Computed values

crystal  space group  case  functional  remark  result  measured
Ba$_3$HfTi$_2$P$_6$  C2/m, No. 12  -  HSEsol+SOC  -  cell volume per atom 22.5 Å3/atom  -
GeP  R-3m  -  rev-vdW-DF2  -  cell volume per atom 21.7 Å3/atom  GeP (C2/m): volume 20.75 Å³/atom (90 K, diffraction)
La$_2$TlO$_4$F  C2/m, No. 12  -  DFT (PBEsol)  -  isotropic aggregate V$_S$ 2.440 km s⁻¹; θ$_D$ from the mean sound velocity 333.7 K  -
KNa$_2$Au$_3$SbP  R3m, No. 160  +0.8% biaxial strain in the (0001) plane  r2SCAN+rVV10  -  energy difference ΔE with respect to the unstrained lattice 0.581 meV atom⁻¹; mean biaxial stress (tension positive) 0.469 GPa  -
Sn4C3Ge  I-42m  -  DFT (PBEsol)  -  cell volume per atom 18.5 Å3/atom  -
ZnGa$_2$SiAs$_4$  I-42m, No. 121  -  HSE06 hybrid DFT  -  lowest optical-branch frequency at the BZ center (negative for an imaginary mode) 81.24 cm^-1  -
MgBe2S3  Cc  -  DFT (PBEsol)  -  formation energy per atom -1.15 eV atom⁻¹  -
AlPS4  I-4  -  DFT (PBEsol)  -  formation energy per atom -0.58 eV atom⁻¹  -
Sr6GeO8  Fm-3m  -  DFT (PBEsol)  -  formation energy per atom -2.59 eV atom⁻¹  -
CuCoPd2As2  P-4m2  -  HISS  doubtful: the cell isn't fully relaxed  net spin moment 0.29 μ_B/atom  -
Pd3Ir3GeSi2  P-6  -  DFT (PBEsol)  -  cell volume per atom 14.2 Å3/atom  -
Mg4Co  I4/m  -  EAM (force field)  -  lowest optical-branch frequency at the BZ center (negative for an imaginary mode) 132.3 cm^-1  -
ScNi$_4$In  Cmmm, No. 65  -  r2SCAN meta-GGA  -  theoretical density 7.655 g/cc; ⟨d$_{NN}$⟩ 2.474 Å; lattice parameter along the a axis 4.812 Å; lattice constant b 8.759 Å; length of lattice vector c 4.061 Å; average In-site bond length (8 nearest neighbors) 2.565 Å  -
In4GaAs3Sb2  R3m  -  PET-OMAD-S (machine-learned potential)  -  cell volume per atom 29.7 Å3/atom  -
hexagonal-diamond germanium  -  -  SevenNet-l3i5 (machine-learned potential)  -  lowest optical-branch frequency at the BZ center (negative for an imaginary mode) 65.76 cm^-1  -
Li2O  Pnma  -0.8% uniaxial strain along [100]  r2SCAN meta-GGA  -  calculated band gap E$_g$ 6.77 eV  unstrained Li2O (Fm-3m): optical gap 6.6 eV (optical absorption)
ZrPd2Sn  P63/mmc  -  r2SCAN+rVV10  -  formation energy per atom -0.75 eV atom⁻¹  -
TaRu5  P-62m  -  PBEsol+DMFT  -  largest long-lived d-shell local moment in the paramagnetic state 0.130 μ_B; maximum short-time (τ = 0) d-shell moment 1.568 μ_B; quasiparticle mass enhancement 1.166  -
AuZn$_3$  Pm-3m, No. 221  -  HISS  -  mean density of states in a window of roughly ±0.2 eV centred on E$_F$ 0.194 states/eV per atom; average Fermi velocity 15.93 10⁵ m/s  -
Ge$_6$SSe$_4$Te  P3m1, No. 156  -  DFT (PBEsol)  doubtful: the gap is so narrow that the bands may be inverted  effective mass of electrons 0.14 m_0  -
InGaSb$_2$  R3m, No. 160  -  r2SCAN meta-GGA  -  theoretical density 5.548 g/cc; ⟨d$_{NN}$⟩ 2.716 Å; lattice parameter along the a axis 4.486 Å; length of lattice vector c 44.11 Å; average Sb-site bond length (4 nearest neighbors) 2.752 Å  -
BeZn2S3  P3m1  at 1 GPa  CHGNet 0.3.0 (machine-learned potential)  -  lowest optical-branch frequency at the BZ center (negative for an imaginary mode) 63.63 cm^-1  -
In$_2$Sc$_2$AlN$_5$  R3m, No. 160  on the lattice of Y2Sc2AlN5  r2SCAN+rVV10  -  calculated band gap E$_g$ 1.42 eV  -
V$_2$Pt  Fmmm, No. 69  -  PET-MAD-S 1.6 (machine-learned potential)  -  compression modulus 224 GPa  -
InAlP2  P3m1  -  PBEsol+D3(BJ)  -  cell volume per atom 22.6 Å3/atom  -
NaAgYInI$_6$  R3, No. 146  -1% biaxial strain in the (0001) plane  HSE06 hybrid DFT  -  lattice parameter along the a axis 7.844 Å; length of lattice vector c 22.68 Å; theoretical density 4.519 g/cc; ⟨d$_{NN}$⟩ 3.095 Å; shortest bond length from I to its first coordination sphere 3.032 Å; first-shell I bond distance (max.) 3.551 Å  -
Pd$_2$InF$_8$  C2/m, No. 12  +1% uniaxial strain along [010]  HISS  -  mean density of states in a window of roughly ±0.4 eV centred on E$_F$ 0.100 states/eV per atom; energy difference ΔE with respect to the unstrained lattice 0.646 meV atom⁻¹; uniaxial stress (tension positive) 1.480 GPa  -
W2Nb  Cmmm  -  AM05  -  mean density of states in a window of roughly ±0.2 eV centred on E$_F$ 0.429 states/eV per atom  -
CsRbHOI  Cm, No. 8  -  DFT (PBEsol)  -  d$_{avg}$ (I site to first-shell neighbours) 2.920 Å  -
In4NSb3  R3m  -  HSE06 hybrid DFT  -  cell volume per atom 29.9 Å3/atom  -
TiMoSi$_2$C$_4$  P3m1, No. 156  at 4 GPa  HSE06 hybrid DFT  -  cell volume per atom 11.4 Å3/atom  -
Na3Ag2AuF6  C2/m  -1.6% biaxial strain in the (001) plane  r2SCANh  -  calculated band gap E$_g$ 3.13 eV  -